Calculated properties

Cs2Au3Hg (Pmma) was studied in r2SCAN+rVV10, where its magnetic moment equals 0.00 μ_B/atom.

Within r2SCAN, from the optical spectrum, tetragonal Nb$_2$MoSn intermetallic (P4$_2$/mmc) is found to have a plasma frequency of the Drude term of 2.49 eV.

Within r2SCAN+rVV10, orthorhombic iridium tin arsenide IrSnAs (Pmn2$_1$) is found to have a mass per unit volume of 11.15 g/cc, an energy relative to competing phases of 77 meV per atom and an E$_{coh}$ per atom of 5.07 eV per atom.

trigonal LaYO$_2$Se (P3m1) was studied in r2SCAN, for one domain at 0 K, where its absolute c-axis piezoelectric strain coefficient d$_{33}$ equals 1.1 pC/N.

Within PBEsol with the coupling to phonons, rhombohedral hafnium zirconium nitride HfZrN$_2$ (R$\bar{3}$m) is found to have an electronic heat capacity coefficient γ$_{el}$ of 4.94 mJ/(mol K²).

trigonal TlInPo (P$\bar{3}$m1) was studied in r2SCAN+rVV10, where its mean atomic volume equals 33.8 A^3/atom.

trigonal strontium cadmium arsenide SrCd$_2$As$_2$ (P$\bar{3}$m1) was studied in Boltzmann equation in r2SCAN+rVV10, where its average κ$_{lat}$ (r2SCAN+vdW, 300 K) equals 3.24 W/(m K).

orthorhombic yttrium technetium silicide Y$_3$Tc$_2$Si$_3$ (Cmcm) was studied in r2SCAN, from the Fermi surface, where its direction-averaged plasma frequency equals 2.64 eV.

tetragonal calcium silver arsenide CaAg$_2$As$_2$ (I4/mmm) was studied in a learned potential, which relaxed it where DFT didn't, where its MLIP-relaxed volume equals 20.74 A^3/atom, its formation energy ΔE$_f$ predicted by a machine-learned interatomic potential (MLIP) for its own relaxed structure equals -0.392 eV per atom and its energy above hull after MLIP-only relaxation equals 123 meV per atom.

Within DFT-r2SCAN, monoclinic Ba$_2$BiTaO$_6$ is found to have an effective mass of electrons of 0.55 m₀.

Within DFT-r2SCAN, Zn2(NH2)F3 (P21/m) is found to have an electronic dielectric permittivity ε$_{el}$ (r2SCAN meta-GGA) of 2.48.

orthorhombic silicon diphosphide (SiP$_2$) (Pnnm) was studied in DFT-r2SCAN, where its mass per unit volume equals 3.10 g/cc, its energy relative to competing phases equals 46 meV per atom, its E$_{coh}$ per atom equals 3.92 eV per atom and its density of states at the Fermi energy equals 0.12 per eV per atom.

Within DFT-HSE06, Ruddlesden-Popper strontium orthostannate (I4/mmm) is found to have a theoretical bandgap of 4.60 eV. Experimentally, Sr2SnO4 (Cmce) has an optical gap of 4.6 eV (roughly, at an unstated temperature, by optical absorption).

Within r2SCAN+rVV10, SbTe2 (P-3m1) is found to have a maximum directional plasma frequency ω$_p$,max of 5.12 eV and a mean in-plane plasma energy ħω_p of 4.99 eV.

triclinic Zr$_3$Po$_3$Cl$_{14}$ (P$\bar{1}$) was studied in HSE06+D3, where its mean atomic volume equals 28.5 A^3/atom.

Li2MgSb (F-43m) was studied in DFT-r2SCAN, where its mean atomic volume equals 20.6 A^3/atom.

Within DFT-PBEsol, orthorhombic PbBiO$_2$F (P222$_1$) is found to have a mass per unit volume of 8.15 g/cc.

cubic rubidium thallium bromide RbTlBr$_3$ (Fm$\bar{3}$m) was studied in r2SCAN+rVV10, where its mean atomic volume equals 38.1 A^3/atom.

Nb6PdAu (Pm-3) (wavelength: 633, thickness: 10) was studied in DFT-r2SCAN, where its ⟨σ$_{abs}$⟩/V over the 700–1350 nm band for a small sphere in H₂O equals 2.8 μm² per μm³ and its mean interband contribution to Im ε between 800 and 2500 nm equals 77.1.

orthorhombic CaAu intermetallic (Pnma) was studied in DFT-r2SCAN, where its mass per unit volume equals 7.84 g/cc, its energy relative to competing phases equals -45 meV per atom, its E$_{coh}$ per atom equals 3.60 eV per atom and its density of states at the Fermi energy equals 0.48 per eV per atom.

Within DFT-r2SCAN, CsCl-type LuHg (Pm-3m) is found to have a mean atomic volume of 23.7 A^3/atom. As measured, it has a volume of 23.46 Å³/atom (diffraction).

monoclinic Bi$_3$O$_2$SCl$_3$ (Pm) was studied in r2SCAN+rVV10, where its mean atomic volume equals 21.4 A^3/atom.

tetragonal barium copper phosphide BaCu$_2$P$_2$ (I4/mmm) was studied in anisotropic Eliashberg theory in PBEsol, where its anisotropic Eliashberg T$_c$ equals 1.2 K.

Within DD-r2SCANH with spin-orbit coupling, Rb2(NO2)Br (Cm) is found to have a theoretical bandgap of 7.60 eV.

Within G0W0 from r2SCAN, monoclinic LiGe$_2$As$_3$ (Cc) is found to have a minimum over k of E$_c$(k) − E$_v$(k) in r2SCAN-based G0W0 of 1.03 eV and a G₀W₀/r²SCAN gap difference E$_g$(direct) − E$_g$(fundamental) of 0.21 eV.

tetragonal lithium metaborate was studied in DFT-PBEsol, where its enthalpy of formation equals -2.47 eV per atom. Experiment gives LiBO2 (P21/c) a formation enthalpy of -1032.2 kJ/mol (298.15 K).

tetragonal PtPoI (P4$_2$/mmc) was studied in r2SCAN+rVV10, where its enthalpy of formation equals -0.28 eV per atom.

Within DFT-r2SCAN, monoclinic RbCu$_3$Br$_2$Cl$_2$ (C2) is found to have a mean atomic volume of 27.0 A^3/atom.

Within DFT-r2SCAN, tetragonal molybdenum gallium germanide MoGaGe$_2$ (P4$_2$/mnm) is found to have a magnetic moment of 0.00 μ_B/atom.

tetragonal cesium cadmium phosphide CsCdP (P4/nmm) was studied in r2SCAN+rVV10, where its mass per unit volume equals 5.26 g/cc, its energy relative to competing phases equals -77 meV per atom and its E$_{coh}$ per atom equals 2.38 eV per atom.

orthorhombic sodium gold sulfide NaAu$_3$S$_2$ (Cccm) was studied in r2SCAN+rVV10, where its mass per unit volume equals 7.60 g/cc and its E$_{coh}$ per atom equals 3.46 eV per atom.

Within DFT-r2SCAN, Ca(SCN)2 (P-421m) is found to have a mean atomic volume of 18.1 A^3/atom. When Ca(SCN)2 (C2/c) is measured, the volume is 17.37 Å³/atom (diffraction).